Calculated properties

Within PBEsol, In7NP3As3 (Imm2, orthorhombic) (-0.75% equibiaxial strain in (001)) is found to have a lattice parameter along the a axis of 4.113 Å, a cell length b of 4.116 Å, a c-axis lattice parameter of 40.81 Å, a D_calc of 5.459 g cm⁻³, a ⟨dNN⟩ of 2.499 Å and a minimum first-shell distance around As of 2.592 Å.
SnMgSSe (R3m, rhombohedral) was studied in PET-OMAD-S (machine-learned potential), where its single-crystal elastic constant C44 equals 40.66 GPa.
Within MACE-MPA-0 (machine-learned potential), Ca8Sb4OH2 (I4/mmm, tetragonal) is found to have a Hill shear modulus of 30.78 GPa, a modulus of elasticity (Hill average) of 74.94 GPa, a single-crystal elastic constant C11 of 87.42 GPa, a single-crystal elastic constant C12 of 28.32 GPa, a single-crystal elastic constant C13 of 17.71 GPa and a single-crystal elastic constant C33 of 95.44 GPa.
Within r2SCAN, fcc Nb is found to have a mean density of states in a window of roughly ±0.2 eV centred on EF of 1.348 states/eV per atom.
InAlSc2N4 (Pmm2, orthorhombic) was studied in PBEsol, where its maximum first-shell bond length around nitrogen equals 2.333 Å.
ordered Zr0.5Ti0.5Si2 (Pmmn, orthorhombic) (+2% equibiaxial strain in (010)) was studied in r2SCAN, where its mean density of states in a window of roughly ±0.4 eV centred on EF equals 0.262 states/eV per atom, its elastic strain energy equals 9.312 meV/atom and its direction-averaged in-plane stress σip (positive for tension) equals 4.812 GPa.
Within PBE, HfPbO3 (P4mm, tetragonal) is found to have a V/N of 14.6 Å³ per atom. As measured, HfPbO3 (Pbam) has a volume of 13.97 Å³/atom (diffraction).
Cu was studied in PBEsol, where its single-crystal elastic constant C44 equals 91.23 GPa. In the lab, it shows a C44 of 75 GPa (cubic, single crystal, 298 K).